Computed values

trigonal magnesium plumbide in P-3m1 / EAM (force field) (remark: doubtful: it relaxed to a cell whose proportions differ from the given one's by over 8%; without LO-TO splitting) / ω_max(Γ): 219 cm-1
cubic ScTi3N4 in Pm-3m, at the lattice parameters of ScIn3N4 / DFT-PBE / density of states within about 0.2 eV of the Fermi energy: 0.563 states/eV per atom
hexagonal iron monoantimonide in P6_3/mmc, ↑↓↑↓ spin stacking of (10-10) planes / WC / calculated band gap: 0.00 eV
trigonal WTiCN in P-3m1, under biaxial strain of +1.5% in the (0001) plane, other dimensions fixed / WC / electronic DOS g(EF): 0.690 states/eV per atom
trigonal WSnSSe3 in P3m1 / MS2 / density of states within about 0.2 eV of the Fermi energy: 0.318 states/eV per atom
tetragonal silicon dioxide in I4_1/amd / DFT-r2SCAN / formation enthalpy: -2.85 eV per atom [measured: SiO2 (alpha quartz, P3121): formation enthalpy = -910.94 kJ/mol]
triclinic scandium tantalate in P-1, +1.5% strain applied along the [100] axis / SevenNet-l3i5 (machine-learned potential) / elastic strain energy: 1.681 meV per atom / σ_uniaxial (tensile > 0): 3.229 GPa
wurtzite InN in P63mc / DFT-HSE06 / calculated direct band gap: 0.601 eV [measured: band gap = 0.72 eV]
tetragonal PbTiO3 in P4mm / TPSS / calculated band gap: 1.63 eV
orthorhombic TaVO5 in Cmmm / DFT-PBEsol / formation enthalpy: -2.46 eV per atom
CdZn2Se3 in P3m1, P3m1 order with 33% unlike pairs / LDA+U / calculated direct band gap: 0.716 eV
Al2PSb in R3m, on the lattice of Al2PAs / DFT-PBE / frequency of the lowest Γ-point optical mode (negative values denote imaginary frequencies): 46.47 cm-1
hexagonal caesium telluride in P6_3/mmc / PBE+D3 / calculated band gap: 1.41 eV [measured: Cs2Te (Pnma): band gap = 3.3 eV]
zinc-blende SiGe in F-43m, -2% uniaxial strain along [111] / optB86b-vdW / hole effective mass (harmonic mean over directions): 0.152 mₑ / elastic strain energy: 4.425 meV per atom / σ_uniaxial (tensile > 0): -3.254 GPa
hexagonal MoRu3 in P6_3/mmc / DFT-PBE / density: 11.64 g cm⁻³ / ⟨dNN⟩: 2.694 Å / cell length a: 5.494 Å / c lattice constant: 4.355 Å / ⟨dNN⟩ (Ru site, 12-fold coordination): 2.720 Å
tetragonal MgPbO2 in P4/nmm, +1.6% strain along the [001] axis, no transverse cell relaxation / PET-OMAD-S (machine-learned potential) / elastic strain energy: 0.369 meV per atom / σ_uniaxial (tensile > 0): 0.351 GPa
CsPbBrCl2 perovskite in P4/mmm, +2.25% strain applied along the [001] axis / PET-MAD-S 1.6 (machine-learned potential) / mean atomic volume: 39.0 Å3/atom
orthorhombic HfWO5 in Pmn2_1, -0.5% strain applied along the [001] axis / DFT-r2SCAN / average electron effective mass: 0.79 mₑ
monoclinic NaCuH2S2 in C2 / DFT-r2SCAN / hole effective mass (harmonic mean over directions): 1.940 mₑ
wurtzite cadmium sulphide in P6_3mc, -1% strain applied along the [11-20] axis / PBE+D3(BJ) / mean atomic volume: 25.1 Å3/atom [measured: unstrained CdS (P63mc): volume = 25.12 Å³/atom (diffraction)]
orthorhombic TiWRu3Ni3 in Pmm2, (100) biaxial strain, ε = +3% / DFT-PBEsol / mean atomic volume: 13.0 Å3/atom
InSbSeTe2, sheet, -0.5% biaxial strain in its plane / HSEsol (remark: doubtful) / conduction band minimum below the vacuum level: 4.81 eV
trigonal BiNb2SbS4 in P-3m1, (0001) biaxial strain, ε = +0.5% / DFT-PBE / mean atomic volume: 21.8 Å3/atom
monoclinic Ba4ZrSnO8 in C2/m / HSE06@PBE / calculated direct band gap: 5.330 eV
wurtzite silicon carbide, starting prototype: wurtzite / DFT-PBE / calculated band gap: 2.31 eV [measured: band gap = 3.2 eV (2H)]
B3 magnesia / WC / mean atomic volume: 12.2 Å3/atom [measured: MgO (Fm-3m): volume = 9.34 Å³/atom (diffraction)]
Hg5Se2Te3 in I-4m2 / RPBE / formation enthalpy: -0.33 eV per atom
BaPbHf2O6 in P4/mmm / MACE-MPA-0 (machine-learned potential) / mean atomic volume: 14.6 Å3/atom
Cr3AlB4 in Pmmm, +3% uniaxial strain along [010] / DFT-PBEsol / density of states within about 0.2 eV of the Fermi energy: 0.493 states/eV per atom / elastic strain energy: 11.55 meV per atom / σ_uniaxial (tensile > 0): 14.33 GPa
SnGeS2, nanosheet, uniaxially strained in-plane by +1.5%, normal to a shortest lattice vector, remaining dimensions unchanged / DFT-PBE / ionisation energy: 4.88 eV
trigonal InGaAs2 in P3m1, at the lattice parameters of InGaP2 / DFT-PBEsol / frequency of the lowest Γ-point optical mode (negative values denote imaginary frequencies): 13.46 cm-1
tetragonal MnFePd3Ni3 in P4mm / DFT-PBE / density of states within about 0.2 eV of the Fermi energy: 0.681 states/eV per atom / DOS spin polarization near EF: -38.04 % / maximum site-projected spin moment: 3.680 Bohr magnetons